First-principles data

| crystal | space group | case | functional | remark | static dielectric constant | experiment |
|---|---|---|---|---|---|---|
| CdZnTe2 | P3m1 | - | PBE | doubtful | 12.4 | - |
| HfGe₂Si₃N₈ | Pm, monoclinic | - | PBEsol | - | 11.5 | - |
| MgCd₂SeTe₂ | Cm, monoclinic | - | PBEsol | doubtful | 10.2 | - |
| rock-salt KBr | - | - | BLYP | - | 6.0 | static permittivity = 4.78 (298 K, at 2 MHz) |
| zabuyelite (Li₂CO₃) | C2/c, monoclinic | (100) in-plane biaxial strain of -2.25% | PBE | - | 5.5 | unstrained Li2CO3 (monoclinic, C2/c): static permittivity = 4.9 (at 166 kHz) |
| cotunnite-type TiO2 | Pnma | - | r2SCAN | - | 40.1 | TiO2 (rutile, P42/mnm): static permittivity = 100 (static) |
| ScAl2N3 | P63mc | on the lattice of GaAl2N3 | r2SCAN | - | 9.3 | - |
| zinc-blende AlSb | - | -1.6% uniaxial deformation along [110] | r2SCAN | - | 11.5 | unstrained AlSb (F-43m): static permittivity = 12.04 |
| SnSiO4 | Cmmm | -0.8% biaxial strain in the (100) plane | LDA | - | 11.9 | - |
| WSSe | P-6m2, hexagonal | at 4.5 GPa | PBE+D3(BJ) | - | 13.6 | - |
| Cs2S3 | Cmc21 | - | PBEsol | - | 7.6 | - |
| CdS | P6₃mc, hexagonal | in the unit cell of CdSe | PBE | doubtful | 13.5 | unstrained CdS (P63mc): static permittivity = 9.5 (single crystal, surface-wave substrate) |
| RbF | Fm-3m, cubic | in the unit cell of CsF | LDA | - | 13.2 | unstrained RbF (NaCl structure, Fm-3m): static permittivity = 6.5 (300 K) |
| ScGaAl₂N₄ | Pm, monoclinic | - | r2SCAN | - | 10.0 | - |
| OsPAs | Pmn2₁, orthorhombic | at 4 GPa | PBE | doubtful | 31.2 | - |
| SrCN2 | R-3m | on the lattice of CaCN2 | PBE | - | 6.6 | - |
| CsSbP₂O₈ | P-3, trigonal | +1.6% uniaxial deformation along [0001] | PBEsol | - | 7.4 | - |
| MgZnO₂ | R3m, rhombohedral | at 6 GPa | PBE | - | 7.2 | - |
| Al₃P₂As | P3m1, trigonal | -1% uniaxial deformation along [0001] | PBEsol | - | 10.8 | - |
| chalcopyrite ZnSiAs₂ | - | (001) in-plane biaxial strain of -1% | PBEsol | doubtful | 14.4 | - |
| LuAlO₃ | R3c, rhombohedral | - | PBE | - | 16.3 | LuAlO3 (hexagonal): static permittivity = 10 (film, accumulation capacitance) |
| YGa₄AlN₆ | Cm, monoclinic | - | r2SCAN | - | 10.9 | - |
| tetragonal GeO₂ | - | at 12 GPa | LDA | - | 11.8 | GeO2 (P42/mnm) at ambient pressure: static permittivity = 14.5 (single crystal, in the basal plane, infrared reflectance) |
| In₂SeS | Pm, monoclinic | [100] axis strained by -3%, remaining dimensions unchanged | PBE+D3(BJ) | doubtful | 10.5 | - |